Computed values

When orthorhombic calcium aluminum oxide (Ca2Al2O5) in Ima2, #46 is calculated with DD-RSH-CAM, the calculated energy gap is 7.07 eV.

We ran HSE06 on Cu2ZnSnTe3Se in Cm and found that its calculated energy gap is 0.52 eV.

When RbBaMnO4 in Pnma is calculated with r2SCAN+U, the calculated energy gap is 2.09 eV.

When orthorhombic thallium titanium oxide (Tl2TiO3) in Pnma, #62 is calculated with QSGW, the calculated energy gap is 4.28 eV.

When Ca5Al2 in Ibam is calculated with r²SCAN, the calculated energy gap is 0.00 eV.

When MgZn3O4 in Cm is calculated with HSE06, the calculated energy gap is 3.06 eV. Experiment gives MgZn3O4 (alloy, P63mc) a band gap of 3.83 eV (film, optical absorption).

We ran HSE06 on trigonal scandium uranium oxide (Sc2UO6) in P-31m, #162 and found that its calculated energy gap is 3.31 eV.

We ran HSE06 on hexagonal BaAl(BO3)F2 in P-62c, #190 and found that its calculated energy gap is 8.30 eV. In the lab, it shows an optical gap of 7.52 eV (UV absorption edge).

We ran r²SCAN on Sb3O3S in R-3 and found that its calculated energy gap is 0.00 eV.

We ran r2SCANh on monoclinic barium titanium oxide (BaTi5O11) in P2_1/c, #14 and found that its calculated energy gap is 4.04 eV.

When hexagonal Ba3ZnTiWO9 in P6_3mc, #186 is calculated with r2SCANh, the calculated energy gap is 4.24 eV.

We ran G0W0 with spin-orbit coupling on HfSiO4 in I41/amd and found that its calculated energy gap is 8.24 eV. In the lab, HfSiO4 (amorphous) shows a band gap of 6.0 eV.